Calculated properties

Within HSE06, monoclinic Bi2 Ge2 O7 (C2/m) (12 GPa) is found to have a computed bandgap energy of 3.41 eV.

tetragonal Ga1 Mn1 Si1 (I4/mmm) ((001) plane strained biaxially by +2%) was studied in SG4, where its computed bandgap energy equals 0.00 eV.

Within HSE06, lithium niobate-type TiFeO₃ (remark: doubtful) is found to have a computed bandgap energy of 2.26 eV.

rhombohedral ordered Hg₀.₅Zn₀.₅S (R3m) was studied in HSE06, where its computed bandgap energy equals 1.42 eV.

Within HSE06, tetragonal Ag1 Se1 Tl1 (P4/nmm) (in the KAgSe lattice) is found to have a computed bandgap energy of 0.95 eV.

Within LDA, Ga2TeSe (R3m) is found to have a computed bandgap energy of 0.23 eV. Experiment gives GaTe0.5Se0.5 (alloy, monoclinic, C2/m) a band gap of 1.8 eV (nanostructure, photoluminescence).

Within HSE06, tetragonal ordered Ba₀.₅Sr₀.₅Te (P4/mmm) is found to have a computed bandgap energy of 2.40 eV.

tetragonal Ni1 Pt1 Ti1 Zn1 (I4̄m2) was studied in WC, where its computed bandgap energy equals 0.00 eV.

orthorhombic Ba₂GeO₄ (dibarium germanate) (Ama2) (in the Sr₂GeO₄ lattice) was studied in vdW-DF-cx, where its computed bandgap energy equals 3.81 eV.

tetragonal Ag4 Al2 La1 (I4/mmm) was studied in PBEsol, where its computed bandgap energy equals 0.00 eV.

Within evGW@r2SCAN, trigonal Ag1 Sc1 Te2 (P3̄m1) is found to have a computed bandgap energy of 1.35 eV.

Within TPSSh, tetragonal Pb1 S1 Se1 Sr1 (P4/mmm) is found to have a computed bandgap energy of 1.43 eV.